* hexagonal CaMg2 [#194]: r²SCAN+D3 mean atomic volume 28 Å³/atom; vs experiment: volume = 28.62 Å³/atom (diffraction)
* KEuSiS4 [P21]: r²SCAN+D4 a-axis lattice constant 6.533 angstrom, length of lattice vector b 6.670 angstrom, length of lattice vector c 8.507 angstrom, beta 107.56 deg
* double perovskite Ba2ZnWO6, structure relaxed at the r²SCAN level: PBEsol-1/2 calculated bandgap energy 4.7 eV
* orthorhombic Ta3N5 [#63]: HSEsol a-axis lattice constant 3.851 angstrom, length of lattice vector b 10.191 angstrom, length of lattice vector c 10.214 angstrom; vs experiment: a = 3.893, b = 10.264, c = 10.264 Å (diffraction, on the paper's own axes)
* rock salt TiN [#225]: r²SCANh (remark: without LO-TO splitting) highest-frequency Γ mode without LO–TO splitting 536 1/cm
* 2H-WSe2 [#194]: HSE06 calculated min. direct gap 2.04 eV; vs experiment: smallest direct gap = 1.62 eV (300 K, piezoreflectance)
* Ca2InNbO6 [P21/c]: BLYP (remark: of the electrons alone, at long wavelengths) index of refraction 2.19, birefringence 0.0303
* MnGeO3 [Pbca]: RPBE mean atomic volume 13 Å³/atom; vs experiment: volume = 12.20 Å³/atom (diffraction)
* tetragonal Li2EuGeS4 [#121], structure relaxed at the r²SCAN level: B3LYP calculated min. direct gap 2.34 eV
* clathrate-I Ba4Au3Ge20: PBE0 (remark: perhaps far from converged in the k-mesh) θD 224 K; vs experiment: Debye temperature = 235 K (type-I clathrate, diffraction, single-crystal XRD ADPs)
* monoclinic BaTe4O9 [#15]: HSE06+D3 mean atomic volume 16 Å³/atom; vs experiment: volume = 16.88 Å³/atom (293 K, diffraction)
* Laves phase CsBi2 [#227]: MS2 longitudinal velocity of sound 2.44 km/s, speed of sound (shear) 1.24 km/s, θD 123 K; vs experiment: Debye temperature = 123 K (single crystal, calorimetric, low-temperature specific heat)